Computed values

Within r²SCAN+rVV10, CaRhBi2 [Cmcm] is found to have a calculated density of 9.44 g cm⁻³, a signed distance to the hull of all other phases (positive above) of 55 meV atom⁻¹, an E_coh of 3.82 eV atom⁻¹ and a N(EF) of 0.30 per eV per atom.
the (103) ZrTaOs surface [Imma] was studied in r2SCAN, where its specific surface energy equals 2.77 J/m².
BiInSe3 [R3m] was studied in vdW-DF3-opt2, where its calculated density equals 6.89 g cm⁻³ and its signed distance to the hull of all other phases (positive above) equals -2 meV atom⁻¹.
Within HSEsol, Mg8Hg8Zn15SnSe32 [P-4] is found to have a calculated energy band gap of 0.89 eV.
Within r2SCAN, In17WMo3O36 [P1] is found to have a shear modulus of elasticity of 58 GPa and an elastic modulus of 156 GPa.
Within r²SCAN+rVV10, stibnite antimony trisulfide [Pnma] is found to have a formation energy of a surface S vacancy of 1.35 eV.
Within r2SCAN, EuOs2P2 [I4/mmm] is found to have an incompressibility of 94 GPa.
the (11-20) CdIn2Ga2P4Se surface [R3m] was studied in r²SCAN+rVV10, where its specific surface energy equals 0.73 J/m².
Mo8Zn56N [F-43m] (no spin) was studied in r2SCAN, where its calculated density equals 8.00 g cm⁻³, its E_coh equals 2.01 eV atom⁻¹ and its N(EF) equals 0.229 per eV per atom.
Rb2Fe2TiMo6O24 [P-1] was studied in r²SCAN+U, where its calculated energy band gap equals 2.94 eV.
Within r²SCAN+D4, the (0001) surface of HfTa2Te6 [P-31m] is found to have an E_vac − EF of 4.57 eV.
Within PBEsol, Ti3Co4Ga [R-3m] is found to have a largest site-resolved magnetic moment of 0.86 μ_B, a μ_0M_s of 0.33 T, a magnitude of the spin polarization at the Fermi level of 46 % and an E(lowest non-FM order) − E(FM) of 21 meV per magnetic atom.
Within r²SCAN+rVV10, Ag8Hg3Sn4ReSe16 [P1] (remark: the magnetic order is undecided) is found to have a net spin moment of 0.03 μB per atom.
The (111) surface of CaF2 [Fm-3m] was studied in band alignment in G0W0 (on r²SCAN's bands), where its ionization energy (G0W0) equals 11.32 eV and its electron affinity χ at the G_0W_0 level equals -0.30 eV. In experiments on CaF2 (Fm-3m), the ionisation energy is 11.96 eV (printed as work function, Fermi energy plus half the gap).
Within r2SCAN, the (112) TiPd5Si surface [P4/mmm] is found to have an E_vac − EF of 4.98 eV.
LiZnPS4 [I-4] was studied in HSE06, where its calculated energy band gap equals 3.85 eV. As measured, it has an optical gap of 3.38 eV (at an unstated temperature).
HfIrZn [Cmcm] was studied in r²SCAN, from the Fermi surface, where its average unscreened plasma frequency equals 5.11 eV.
In15GaTe8Se16 [Cm] was studied in HSEsol, where its bandgap calculated with spin–orbit coupling (SOC) equals 2.02 eV, its calculated density equals 5.02 g cm⁻³ and its signed distance to the hull of all other phases (positive above) equals 3 meV atom⁻¹.
the (11-20) Cd5Te4Se surface [P3m1] was studied in RPBE (remark: relaxed again to a volume 10% larger than its try's), where its energy of hydrogen adsorption with the revised Perdew–Burke–Ernzerhof (RPBE) functional equals 1.34 eV.
Within r2SCAN, Hf7SiO16 [P1] is found to have a net spin moment of 0.00 μB per atom.
Within r2SCAN, Tc5Si3 [I4/mcm] is found to have an average vacancy-set energy of 0.73 eV.
LiCuO2 [C2/m] was studied in r2SCAN, where its formation energy per atom equals -1.25 eV atom⁻¹.
Within r2SCAN, FeCo5Al4 [R-3m] is found to have a largest site-resolved magnetic moment of 3.01 μ_B, a μ_0M_s of 0.00 T, a magnitude of the spin polarization at the Fermi level of 0.00 % and an E(lowest non-FM order) − E(FM) of -4 meV per magnetic atom.
Within HSE06, KYHgSe3 [Cmcm] is found to have a calculated minimum direct energy gap of 2.21 eV and a bandgap calculated with spin–orbit coupling (SOC) of 2.09 eV.
KNa3Al4Se6 [C2/m] was studied in r²SCAN+rVV10, where its incompressibility equals 33 GPa.
LaCd3As3 [Cmcm] was studied in HSE06, where its calculated energy band gap equals 0.98 eV.
Within r2SCAN, SrInGeH [P3m1] is found to have a net spin moment of 0.00 μB per atom.
Hf6N5 [C2/m] was studied in the RPA on formation and cohesion (on r²SCAN's orbitals), where its RPA formation energy equals -1.62 eV atom⁻¹ and its E_coh (RPA) equals 7.25 eV atom⁻¹.
coesite (SiO2) [C2/c] was studied in r²SCAN (on a learned potential's structures, which DFT didn't relax again where its forces were small, with any size correction from that potential's own relaxations), where its lowest energy barrier for long-range migration of interstitial Cu equals 0.286 eV.
Within r2SCAN, the (211) ErPt surface [Pnma] is found to have a specific surface energy of 1.36 J/m².
the (20-1) Pd5Te2 surface [C2/m] was studied in RPBE, where its energy of hydrogen adsorption with the revised Perdew–Burke–Ernzerhof (RPBE) functional equals -0.22 eV, its OOH adsorption energy (RPBE) equals 4.093 eV and its ΔE(*H) − ΔE(*OOH) (GGA-RPBE) equals -4.31 eV.
Dy2PtAl4Si2 [I4/mmm] was studied in r2SCAN (remark: 4f moments left out), where its net spin moment equals 0.00 μB per atom.